First-principles data

Within DFT-PBEsol, trigonal RbHgInF₆ in P312, #149 is found to have a calculated energy gap of 2.99 eV.

orthorhombic BaSrBiInS₅ in Cmc2₁, #36 was studied in PET-OMat-S+D3(BJ) (machine-learned potential), where its bulk modulus K equals 45 GPa.

orthorhombic BaSrMn₂Sn₂Sb₂ in Amm2, #38 was studied in DFT (LDA), where its magnetic moment equals 0.93 Bohr magnetons per atom.

cubic ScIr₂In in Fm3̄m, #225 (constrained to the ScNi₂In lattice) was studied in DFT-r2SCAN, where its electron-phonon resistivity at 300 K equals 6.4 uOhm cm.

Within DFT-PBEsol, tetragonal ScGa₄N₅ in I4̄m2, #119 is found to have a Θ_D (elastic) of 537.4 K.

Within DFT-PBEsol, tetragonal LaPdSiN in P4/nmm, #129 is found to have a DOS near E_F (about ±0.2 eV) of 0.385 states/eV per atom, a Hill-averaged shear modulus G_H of 62.75 GPa, an E_Hill of 164.5 GPa, a C11 of 183.7 GPa, a C12 of 113.1 GPa and a C13 of 110.4 GPa.

rhombohedral Rb₂AuI in R3̄m, #166 was studied in DFT-PBEsol (remark: doubtful), where its conduction-band effective mass equals 0.49 m₀.

monoclinic Li₂TeS₃ in Cc, #9 was studied in DFT-PBEsol, where its static dielectric constant ε_0 equals 26.4.

orthorhombic ScHfNO₂ in I2₁2₁2₁, #24 was studied in DFT-HSE06, where its V/N equals 12.1 A^3/atom.

Cr3Si-type Mo₃Sn was studied in PET-OMat-S (machine-learned potential) (remark: without LO-TO splitting), where its highest phonon wavenumber at q = 0 (without LO–TO splitting) equals 238 cm⁻¹.

Within PET-OMAD-S (machine-learned potential), L12 TiRh₃ (under uniaxial strain of -1.5% in the [001] direction) is found to have a V/N of 13.6 A^3/atom. In experiments on unstrained TiRh3 (Pm-3m), the volume is 13.96 Å³/atom (diffraction).

Within DFT (LDA), rhombohedral SiAsH in R3m, #160 is found to have a V/N of 18.0 A^3/atom.

Within r2SCAN+rVV10, CrCuTe4 in P2/m (+3% biaxial strain in the (100) plane) is found to have a V/N of 27.2 A^3/atom.

AgCuHgSiSe4 in I-4 was studied in PET-OMAD-S (machine-learned potential), where its ΔE_f equals -0.25 eV/atom.

rhombohedral Cd₂Mg₃S₂Te₃ in R3m, #160 (+2% biaxial strain parallel to (0001), zero out-of-plane strain) was studied in PET-MAD-S 1.6 (machine-learned potential), where its E_strained − E_unstrained equals 6.971 meV atom⁻¹ and its mean in-plane stress (negative in compression) equals 1.800 GPa.

Within optB88-vdW, trigonal Zr₃S₅Te in P3m1, #156 is found to have a V/N of 23.9 A^3/atom.